Calculated properties

formula & symmetry & system & experiment & theory & result \\
\hline
fluorite-type PtIn2 & - & with the lattice vectors of PtSn2 & - & LDA & density of states within about 0.2 eV of the Fermi energy 0.428 states/eV per atom; mean Fermi velocity ⟨v_F⟩ 10.26 10⁵ m/s \\
CuIn & Pm-3m & with the lattice vectors of AgIn & - & SCAN & density of states within about 0.2 eV of the Fermi energy 0.401 states/eV per atom; mean Fermi velocity ⟨v_F⟩ 12.33 10⁵ m/s \\
NiCuAl5 & Cm & - & - & BLYP & density of states within about 0.2 eV of the Fermi energy 0.335 states/eV per atom \\
Zr2V2WRe & C2/m & - & - & PBEsol & density of states within about 0.2 eV of the Fermi energy 0.803 states/eV per atom \\
ordered ScTa0.5Nb0.5Ag2 & Pmm2 & - & - & r2SCAN & density of states within about 0.2 eV of the Fermi energy 1.094 states/eV per atom \\
T′-Pr2CuO4 & I4/mmm & +0.5% biaxial strain in the (001) plane & unstrained Pr2CuO4 (I4/mmm): ordered moment = 0.45 μB (single crystal, for Cu, 20 K, single-crystal neutron diffraction) & PBE & density of states within about 0.2 eV of the Fermi energy 1.744 states/eV per atom; spin polarisation near the Fermi level 95.52 %; largest local spin magnetic moment μ_spin 1.714 μ_B; elastic strain energy 0.615 meV atom⁻¹; average in-plane normal stress (+ tensile, − compressive) 1.826 GPa \\
ordered Ta0.5Nb0.5As0.5P0.5 & Imm2 & - & - & PBEsol & density of states within about 0.2 eV of the Fermi energy 0.163 states/eV per atom; mean Fermi velocity ⟨v_F⟩ 3.508 10⁵ m/s \\
WReS4 & - & sheet & - & LDA (VWN) & density of states within about 0.2 eV of the Fermi energy 0.536 states/eV per atom \\
CoPdNi & P3m1 & -1.5% biaxial strain in the (11-20) plane & - & PBEsol & density of states within about 0.2 eV of the Fermi energy 1.181 states/eV per atom; mean Fermi velocity ⟨v_F⟩ 3.068 10⁵ m/s; spin polarisation near the Fermi level -71.77 %; largest local spin magnetic moment μ_spin 1.790 μ_B; elastic strain energy 6.844 meV atom⁻¹; average in-plane normal stress (+ tensile, − compressive) -6.032 GPa \\
Zr2AlC MAX phase & P63/mmc & under an applied pressure of 3 GPa & - & r2SCAN & density of states within about 0.2 eV of the Fermi energy 0.305 states/eV per atom \\
Fe4Co3Pt & Cmmm & uniaxially strained by +1% along [010] & - & PBEsol & density of states within about 0.2 eV of the Fermi energy 0.890 states/eV per atom; spin polarisation near the Fermi level -60.20 %; largest local spin magnetic moment μ_spin 2.727 μ_B; elastic strain energy 0.524 meV atom⁻¹; uniaxial stress (tension positive) 1.283 GPa \\
L12 AuCu3 & Pm-3m & - & - & WC & density of states within about 0.2 eV of the Fermi energy 0.255 states/eV per atom \\
hcp lithium & - & - & - & SCAN & density of states within about 0.2 eV of the Fermi energy 0.456 states/eV per atom; mean Fermi velocity ⟨v_F⟩ 8.407 10⁵ m/s \\
Ni2AgCuSn4 & P2/m & - & - & PBEsol & density of states within about 0.2 eV of the Fermi energy 0.409 states/eV per atom \\
Si2GeSn & P3m1 & +1.5% uniaxial strain along [0001], other dimensions held & - & r2SCAN & density of states within about 0.2 eV of the Fermi energy 0.071 states/eV per atom; elastic strain energy 2.622 meV atom⁻¹; uniaxial stress (tension positive) 2.380 GPa \\
Hf3S2Se3Te & P3m1 & +2.4% biaxial strain in the (0001) plane & - & PBE+D3(BJ) & density of states within about 0.2 eV of the Fermi energy 0.131 states/eV per atom; elastic strain energy 10.01 meV atom⁻¹; average in-plane normal stress (+ tensile, − compressive) 2.688 GPa \\
TiAl3-type TaPd3 & - & - & - & LDA & density of states within about 0.2 eV of the Fermi energy 0.365 states/eV per atom; mean Fermi velocity ⟨v_F⟩ 5.321 10⁵ m/s \\
AuLi & Pm-3m & with the lattice vectors of PdLi & - & PBEsol & density of states within about 0.2 eV of the Fermi energy 0.269 states/eV per atom \\
Ti2RuFeO6 & R3 & - & - & WC & density of states within about 0.2 eV of the Fermi energy 0.534 states/eV per atom; spin polarisation near the Fermi level -97.96 %; largest local spin magnetic moment μ_spin 3.435 μ_B \\
FeO & Fm-3m & - & ordered moment = 4.03 μB (for Fe, for the composition Fe₀.₉₉O, at 8 K, by neutron diffraction, on a powder) & r2SCAN & density of states within about 0.2 eV of the Fermi energy 0.608 states/eV per atom; mean Fermi velocity ⟨v_F⟩ 3.318 10⁵ m/s; spin polarisation near the Fermi level -99.92 %; largest local spin magnetic moment μ_spin 3.678 μ_B \\
niobium nitride (NbN) & P63mc & - & - & PBE & density of states within about 0.2 eV of the Fermi energy 0.294 states/eV per atom; mean Fermi velocity ⟨v_F⟩ 3.240 10⁵ m/s; ΔE relative to the WC-type structure 386.6 meV atom⁻¹ \\
Sr2TiCrO6 & P4/mmm & -2.25% (001) biaxial strain & - & PBE & density of states within about 0.2 eV of the Fermi energy 0.278 states/eV per atom; spin polarisation near the Fermi level 97.57 %; largest local spin magnetic moment μ_spin 1.838 μ_B; elastic strain energy 13.65 meV atom⁻¹; average in-plane normal stress (+ tensile, − compressive) -8.566 GPa \\
LiAg2As & Fm-3m & - & - & MS2 & density of states within about 0.2 eV of the Fermi energy 0.134 states/eV per atom \\
IrCuHg2 & P4/mmm & - & - & PBE & density of states within about 0.2 eV of the Fermi energy 0.424 states/eV per atom; mean Fermi velocity ⟨v_F⟩ 6.320 10⁵ m/s \\